First-principles data

TiCoCu2 [Pmmm], (110) surface, 8.7 Å film by revPBE (remark: doubtful) => net magnetic moment μ 0.10 μ_B/atom
orthorhombic hafnium zirconium oxide HfZrO<sub>4</sub>(010) surface [Cmmm, #65], 6.9 Å film by DFT-PBE => ionisation energy 7.43 eV
trigonal magnesium zinc oxide MgZn<sub>3</sub>O<sub>4</sub> [P3m1, #156], manganese substitutional on zinc (site 3 of 3), 1 in 12 by DFT-PBEsol => theoretical energy separation between the highest filled and lowest empty states 0.000 eV
t-HfO<sub>2</sub>(100) surface, 3.6 Å film by DFT-PBEsol => ionisation energy 6.13 eV
trigonal rubidium iridium gold carbide Rb<sub>4</sub>IrAuC<sub>4</sub> [P-3m1, #164] by vdW-DF => theoretical band gap 0.62 eV
CoAu [P4/mmm] by RPBE => density of states N(E) averaged over approximately E<sub>F</sub> ± 0.4 eV 1.418 states/eV per atom, spin polarization near the Fermi level -79.39 %, Hill shear modulus 36.38 GPa, isotropic Young's modulus in the Voigt–Reuss–Hill (VRH) scheme 100.8 GPa, largest atomic spin magnetic moment 1.852 Bohr magnetons, ν<sub>H</sub> 0.385
trigonal Ga<sub>3</sub>AsSb<sub>2</sub> [P3m1, #156], sulfur substitutional on antimony (site 2 of 2), 1 in 8 by DFT-PBE (remark: doubtful: it includes the strain energy of another functional's geometry) => ΔE<sub>sub</sub> -0.17 eV
trigonal tantalum niobium vanadium nitride TaNbVN<sub>3</sub> [P3m1, #156], hafnium substitutional on tantalum, 1 in 4 by DFT-r2SCAN => lattice parameter along the a axis 2.901 Å, lattice parameter c 8.408 Å, avg. dopant–NN distance (6 neighbors) 2.239 Å, change in average atomic volume 0.711 %
orthorhombic TiNbAl<sub>6</sub> intermetallic [Cmmm, #65] by DFT-PBE (remark: doubtful: it includes the strain energy of another functional's geometry) => NbAl<sub>3</sub>–TiAl<sub>3</sub> mixing energy (I4/mmm endmembers as reference) 1.064 meV/atom
monoclinic Li<sub>4</sub>SiGeO<sub>6</sub> [Cm, #8] by DFT-PBE => formation energy -2.23 eV atom⁻¹
monoclinic Ba<sub>4</sub>Cl<sub>5</sub>F<sub>3</sub> [Pm, #6] by PBE+D3(BJ) (remark: doubtful: the cell and its end members may not have kept one structure) => BaF<sub>2</sub>–BaCl<sub>2</sub> mixing energy (Pnma endmembers as reference) 26.18 meV/atom
tetragonal BaTiO<sub>3</sub> by DFT-PBEsol => lattice parameter along the a axis 3.967 Å, lattice parameter c 4.070 Å [measured: a = 3.992, c = 4.032 Å (tetragonal perovskite)]
Ga3PSb2 [Imm2], (100) surface, 8.3 Å film by DFT (LDA) (remark: doubtful: it includes the strain energy of another functional's geometry) => surface energy γ 0.68 J/m²
hexagonal In<sub>2</sub>SeS [P6<sub>3</sub>mc, #186], atomically thin sheet, 3 layers by PBE+D3(BJ) (remark: doubtful) => electron affinity 5.02 eV
zinc blende SiGe(110) surface [F-43m, #216], 9.8 Å film, hydrogen-capped by HSE06@PBE => electron affinity 3.14 eV
indium phosphide InP, slab model of the (110) surface, about 12 Å thick, with N for the outermost P by DFT (LDA) (remark: doubtful: the gap is so narrow that the bands may be crossed or inverted) => theoretical band gap 0.04 eV
rhombohedral scandium indium aluminum nitride Sc<sub>2</sub>In<sub>2</sub>AlN<sub>5</sub> [R3m, #160] by DFT-PBE (remark: doubtful: it includes the strain energy of another functional's geometry) => formation energy -0.80 eV atom⁻¹
ferroelectric LiTaO<sub>3</sub> [R3c, #161] by PBE0@PBE => theoretical band gap 6.39 eV [measured: band gap 4.6 eV]
hexagonal calcium germanide CaGe<sub>2</sub> [P6<sub>3</sub>mc, #186] by SevenNet-0 (machine-learned potential) => formation energy -0.49 eV atom⁻¹
trigonal lanthanum yttrium oxide La<sub>5</sub>YO<sub>9</sub> [P3m1, #156], neutral oxygen vacancy defect (site 2 of 9), 45-atom cell, from the pure elements by DFT-PBE => defect formation enthalpy ΔH<sub>f</sub> 6.44 eV
alpha-Fe, neutral vacancy, 32-atom cell by DFT-PBE => mean outward relaxation of the nearest neighbours around the defect -0.074 Å, largest atomic shift in the host crystal 0.074 Å
rhombohedral gold indium antimonide Au<sub>2</sub>In<sub>3</sub>Sb [R3m, #160], neutral gold vacancy defect (next to 7 In and 1 Sb), under +2% of biaxial strain in the (0001) plane (on the ordered crystal's own axes), 24-atom cell by DFT-PBEsol (remark: doubtful) => density of states N(E) averaged over approximately E<sub>F</sub> ± 0.4 eV 0.369 states/eV per atom
HfZrCN [P4/mmm] by DFT-PBE => density of states N(E) averaged over approximately E<sub>F</sub> ± 0.4 eV 0.225 states/eV per atom
orthorhombic LaTaO<sub>4</sub>(010) surface, 22.5 Å film by vdW-DF-C09 => electron affinity 2.87 eV
orthorhombic silver indium tin antimonide Ag<sub>5</sub>InSnSb [Pmm2, #25], neutral antimony antisite on the indium site, 32-atom cell, from the pure elements by DFT (LDA) (remark: doubtful: it includes the strain energy of another functional's geometry) => defect formation enthalpy ΔH<sub>f</sub> 0.59 eV
orthorhombic zirconium phosphide ZrP<sub>2</sub> [Pnma, #62] by DFT-PBEsol => density of states N(E) averaged over approximately E<sub>F</sub> ± 0.4 eV 0.186 states/eV per atom
GaVC2 [R3m] by MACE-MPA-0 (machine-learned potential) => lowest optical phonon frequency at Γ (imaginary shown as negative) 127.6 cm⁻¹
cubic BaSnO3 [Pm-3m], K substituting for Ba, 1 in 7 by DFT-PBEsol => lattice parameter along the a axis 4.132 Å, avg. dopant–NN distance (12 neighbors) 2.977 Å, change in average atomic volume -0.192 %
trigonal TaMoCN(11-20) surface [P3m1, #156], 8.7 Å film by DFT-PBEsol => density of states N(E) averaged over approximately E<sub>F</sub> ± 0.2 eV 0.371 states/eV per atom
hexagonal Ru<sub>3</sub>Cu intermetallic [P-6m2, #187], (11-20) surface, 5.4 Å film by DFT-PBE => mean nearest-neighbour (NN) spacing 2.536 Å, z<sub>max</sub> − z<sub>min</sub> of the slab's atomic positions 3.843 Å, shortest interatomic contact 2.509 Å
orthorhombic indium selenide InSe(010) surface [Pnnm, #58], 22.2 Å film by DFT-PBE => electron work function 4.37 eV [measured: InSe (R3m): work function 4.5 eV ((001) face, XPS secondary-electron cutoff)]
β-Si<sub>3</sub>N<sub>4</sub>(0001) surface [P6<sub>3</sub>/m, #176], 7.3 Å film by SCAN (remark: doubtful: it includes the strain energy of another functional's geometry) => surface energy γ 3.05 J/m² [measured: Si3N4 (phase not stated): mean surface energy 1.8 J/m² (clean powder)]